Computed values

Compound & Symmetry & Case & Functional & Remark & Magnetic moment per atom [μB per atom] & lab value \\
\hline
hexagonal Fe$_3$In(10-10) & P6$_3$/mmc, no. 194 & 9.3 Å thick film & SOGGA & - & 1.83 & - \\
tetragonal Cs$_2$OsCl$_5$Br & I4mm, no. 107 & - & DFT-HSE06 & - & 0.22 & - \\
UCu2P2 & P-3m1 & (11-20) surface, 5.8 Å film & DFT-r2SCAN & doubtful: the cell isn't fully relaxed & 0.41 & - \\
orthorhombic CrGa$_2$Sb$_2$(010) & Ibam, no. 72 & 5.8 Å thick film & DFT (LDA) & - & 0.39 & - \\
orthorhombic Na$_2$ZnFeF$_6$ & Amm2, no. 38 & - & DFT-PBEsol & - & 0.40 & - \\
NbRh & - & (101)-oriented film, t ≈ 11 Å, outermost Nb atoms replaced with V & N12 & - & 0.21 & - \\
rhombohedral BaOsF$_6$(11-20) & R-3m, no. 166 & 3.8 Å thick film & DFT-HSE06 & - & 0.25 & - \\
CdCoOS & - & (100)-oriented film, roughly 11 angstroms thick, using the ordered phase's crystallographic axes, outermost cadmium atoms replaced by lead & DFT-r2SCAN & doubtful: the cells may differ in a second way, such as a distortion that only some of them made, so their differences needn't come from the stated change & 0.52 & - \\
Mn2CoGe & F-43m & - & DFT-r2SCAN & - & 2.24 & saturation moment per atom = 0.7475 μB (polycrystal, 5 K, SQUID) \\
Fe2C & Pbcm & (010) surface, 4.9 Å film & GAM & - & 1.41 & - \\
GdCuO2 & R-3m & (11-20) surface, 3.6 Å film & DFT-PBEsol & - & 1.75 & - \\
LiAg3Ru2O6 & C2/m & - & DFT-PBEsol & - & 0.33 & - \\
FeCo5Al4 & P4/mmm & (110) surface, 4.0 Å film & DFT-r2SCAN & - & 0.99 & - \\
tetragonal Fe$_8$Si(101) & I4/mmm, no. 139 & 6.2 Å thick film & DFT-HSE06 & - & 2.56 & - \\
rhombohedral NaLiMgCoF$_6$ & R3, no. 146 & - & mBEEF & doubtful: the cell isn't fully relaxed & 0.30 & - \\
cubic CsKNaUCl$_6$ & F-43m, no. 216 & - & DFT-r2SCAN & - & 0.30 & - \\